We ran PBEsol+D3(BJ) on InGa2AlSe6 (R3) and found that its calculated energy band gap is 0.00 eV.

Measurements on unstrained CdTe (sphalerite, F-43m) find a band gap of 1.5 eV (at Γ). We ran DFT-PBE on zinc-blende CdTe (F-43m) (+1% biaxial strain in the (110) plane, other dimensions held) and found that its calculated energy band gap is 0.44 eV.

Experimentally, LiCaAlF6 (Li2ZrF6 type, P-31c) has a band gap of 12.65 eV. We ran PW91 on lithium calcium aluminium fluoride (LiCaAlF6) (P312, #149) and found that its calculated energy band gap is 7.65 eV.

When ZnNb2Se6 (P42/mnm, #136) is calculated with rSCAN, the calculated energy band gap is 0.00 eV.

When ZrTi3Si8 (Amm2, #38) (uniaxial strain ε = -0.75% along [100]) is calculated with DFT-PBEsol, the calculated energy band gap is 0.00 eV.

When NaH2N (I-4, #82) (at 2 gigapascals) is calculated with HSE06@PBE, the calculated energy band gap is 3.63 eV.

We ran HSE06+D3(BJ)-ATM on Ca3SiTe (P-6m2, #187) and found that its calculated energy band gap is 0.62 eV.

As measured, unstrained Sc2O3 (Ia-3) has a band gap of 6.3 eV. We ran DFT-HSE06 on scandium sesquioxide (Sc2O3) (R-3c, #167) (+2% strain along the [0001] axis, no transverse cell relaxation) and found that its calculated energy band gap is 6.06 eV.

When Sc2InAlN4 (C2/m) (+6.75% shear strain between [010] and [100]) is calculated with DFT (LDA), the calculated energy band gap is 1.38 eV.

We ran HSE06@PBE on Zn8S5Se3 (P3m1, #156) and found that its calculated energy band gap is 2.58 eV.

When In3GaTe4 (P3m1, #156) (biaxially strained by -3% in the (0001) plane, cell otherwise fixed) is calculated with r2SCAN+D3(BJ), the calculated energy band gap is 0.84 eV.

In experiments on unstrained Te (P3121), the band gap is 0.33 eV (298 K). We ran r2SCAN+D4 on trigonal tellurium (uniaxial strain ε = +1% along [1-100]) and found that its calculated energy band gap is 0.39 eV.

When TaRuCoNi (F-43m, #216) is calculated with LDA (VWN), the calculated energy band gap is 0.00 eV.

When MnPtNi6 (Fm-3m, #225) (uniaxial strain ε = +2.25% along [001]) is calculated with WC, the calculated energy band gap is 0.00 eV.

When In2GaAlN4 (P3m1) is calculated with HSEsol, the calculated energy band gap is 1.54 eV.

We ran DFT (LDA) on Ti2Nb3Mo3 (Pmm2, #25) and found that its calculated energy band gap is 0.00 eV.